Computed values

Within r²SCAN, CaTlSbBr5Cl [P1] is found to have a formation energy of -1.45 eV atom⁻¹. Ca$_2$Zn$_4$S$_2$TeSe$_3$ [C2] was studied in GGA-PBEsol, where its electron effective mass equals 0.16 m0. Within HSEsol, inverse Heusler Mn$_2$NiGa [F$\bar{4}$3m] (remark: doubtful: the cell is unstable against strain in DFT) is found to have an incompressibility of 131 GPa. Within r²SCAN, In$_2$Al$_3$As$_2$Sb$_3$ [R3m] (in the In$_2$Ga$_3$As$_2$Sb$_3$ lattice) (remark: without LO-TO splitting) is found to have a maximum zone-center phonon frequency (no LO-TO splitting) of 355 cm^-1. AuBiOTe [P4/nmm] (in the AgBiOTe lattice) was studied in r²SCAN (remark: without LO-TO splitting), where its maximum zone-center phonon frequency (no LO-TO splitting) equals 350 cm^-1. Sn$_2$F$_3$Br [Cmcm] was studied in DD-PBE0, where its computed bandgap equals 4.15 eV. Within GGA-PBEsol, Rb$_2$MnCl$_5$Br [I4mm] is found to have a net magnetization of 0.33 Bohr magnetons per atom. LaHgHfSb$_3$ [P2$_1$/m] was studied in r²SCAN-L, where its near-Fermi-level density of states (DOS, window half-width ≈ 0.4 eV) equals 0.362 states/eV per atom. Within r²SCAN, GaAlAsSb [Pmm2] (-0.5% equibiaxial strain in (001)) is found to have a distance from Ga to its farthest first-shell neighbor of 2.616 Å and a lattice strain Δd/d$_0$ of the (001) planes of 0.435 %. rocksalt zirconium nitride [Fm$\bar{3}$m] was studied in r²SCAN, where its lattice parameter a equals 4.586 Å, its density equals 7.247 g cm⁻³, its nearest-neighbor distance averaged over all atoms equals 2.293 Å, its minimum first-shell coordination distance d$_{min}$ of Zr equals 2.293 Å and its distance from Zr to its farthest first-shell neighbor equals 2.293 Å. In experiments on it, a = 4.61 Å (rock salt) and the density is 7.09 g/cm³ (cubic, 298 K). YV$_2$Al$_4$ [I4/mmm] was studied in HSE12s, where its near-Fermi-level density of states (DOS, window half-width ≈ 0.2 eV) equals 0.412 states/eV per atom. Within GGA-PBEsol, delafossite copper indium oxide [R$\bar{3}$m] (shear strain of +1.2% between the [0001] and [1$\bar{1}$00] directions) is found to have a lowest ω$_{opt}$(Γ) (< 0 if imaginary) of 125.0 cm^-1. Within DD-r²SCANH, RbMgSbI$_6$ [P312] is found to have a computed lowest direct bandgap of 3.982 eV. Within HSE03, LaNiGa$_5$ [P4/mmm] is found to have a mean atomic volume of 18.9 Å³/atom. MnCoZn4 [P4/mmm] (-1% uniaxial strain along [100]) was studied in GGA-PBEsol, where its mean atomic volume equals 12.5 Å³/atom. Within r²SCAN, MgGeN$_2$ (magnesium germanium nitride) [R3m] is found to have a mean atomic volume of 11.9 Å³/atom. Within r²SCAN+D3(BJ)-ATM, GaMoO$_4$F [P4/nmm] is found to have an electron effective mass of 1.51 m0. Within GGA-PBEsol, ordered Hf$_{0.5}$Zr$_{1.5}$Pt [P4mm] is found to have a mean atomic volume of 19.2 Å³/atom. Within GGA-PBEsol, BaCrF$_6$ [R$\bar{3}$m] (remark: without LO-TO splitting) is found to have a maximum zone-center phonon frequency (no LO-TO splitting) of 604 cm^-1. Within r²SCAN, NiAuAgIn$_2$ [P3m1] is found to have a near-Fermi-level density of states (DOS, window half-width ≈ 0.2 eV) of 0.454 states/eV per atom. Within HSE, Na$_2$CdZnF$_6$ [Fm$\bar{3}$m] is found to have a mean atomic volume of 14.7 Å³/atom. Sc$_4$Se$_3$SCl$_4$ [Fmm2] was studied in r²SCAN+D3(BJ), where its lattice parameter a equals 7.442 Å, its unit cell dimension b equals 10.57 Å, its c-axis length equals 14.76 Å, its density equals 3.380 g cm⁻³, its nearest-neighbor distance averaged over all atoms equals 2.549 Å and its minimum first-shell coordination distance d$_{min}$ of S equals 2.586 Å. CuAu-ordered copper indium sulfide (-0.5% equibiaxial strain in (001)) was studied in GGA-PBEsol, where its mean atomic volume equals 20.7 Å³/atom. When unstrained CuInS2 (I-42d) is measured, the volume is 21.20 Å³/atom (diffraction). Within GGA-PBEsol, SrRhNi [Imma] is found to have a lowest ω$_{opt}$(Γ) (< 0 if imaginary) of 96.36 cm^-1, a λ$_{ep}$ of 0.261 and a conduction-electron mean free path at 300 K of 6.685 nm.